{"formula": "3C-aluminum nitride", "xc": "PBEsol", "volume per atom [Å^3/atom]": 10.5, "measured": "AlN (P63mc): volume 10.43 Å³/atom (diffraction)"}
{"formula": "TiCrNbN₃ (titanium chromium niobium nitride)", "sg": "Imm2", "case": "under 16 GPa pressure", "xc": "PBEsol", "volume per atom [Å^3/atom]": 9.0}
{"formula": "Mn₃ZnN (manganese zinc nitride)", "sg": "Pm3̄m", "case": "biaxial ε∥ = -1%, (001) plane", "xc": "PBEsol", "volume per atom [Å^3/atom]": 10.2, "measured": "unstrained Mn3ZnN (Pm-3m): volume 11.88 Å³/atom (diffraction)"}
{"formula": "hafnium", "sg": "Fm3̄m", "xc": "PET-MAD-S 1.6 (machine-learned potential)", "volume per atom [Å^3/atom]": 22.5, "measured": "Hf (P63/mmc): volume 22.38 Å³/atom (diffraction)"}
{"formula": "Ag₅Ti₂F₁₃ (silver titanium fluoride)", "sg": "C2/m", "xc": "PBEsol", "volume per atom [Å^3/atom]": 13.4}
{"formula": "γ-Si3N4", "sg": "Fd-3m", "case": "at 1.5 GPa", "xc": "RPBE", "volume per atom [Å^3/atom]": 8.5, "measured": "Si3N4 (P63/m) at ambient pressure: volume 10.40 Å³/atom (295 K, diffraction)"}
{"formula": "Pt-Ag-Cu-Al compound PtAgCuAl", "sg": "Pmmm", "case": "-0.8% [010] uniaxial strain", "xc": "SevenNet-l3i5 (machine-learned potential)", "volume per atom [Å^3/atom]": 14.7}
{"formula": "W₄SSe₇", "sg": "Pm", "xc": "GFN1-xTB (tight binding)", "volume per atom [Å^3/atom]": 18.6}
{"formula": "Ag₃AuIn₄N₄I₄", "sg": "C2", "xc": "PBEsol", "volume per atom [Å^3/atom]": 23.9}
{"formula": "B₂NP", "sg": "Cm", "case": "+2.4% [001] uniaxial strain", "xc": "PBE+D3(BJ)", "volume per atom [Å^3/atom]": 9.7}
{"formula": "rock-salt sodium iodide", "case": "biaxial ε∥ = -1.2%, (001) plane", "xc": "PBEsol", "volume per atom [Å^3/atom]": 32.0, "measured": "unstrained NaI (Fm-3m): volume 33.90 Å³/atom (diffraction)"}
{"formula": "BaCrSb₂ (barium chromium antimonide)", "sg": "I4/mmm", "xc": "PBEsol", "volume per atom [Å^3/atom]": 28.8}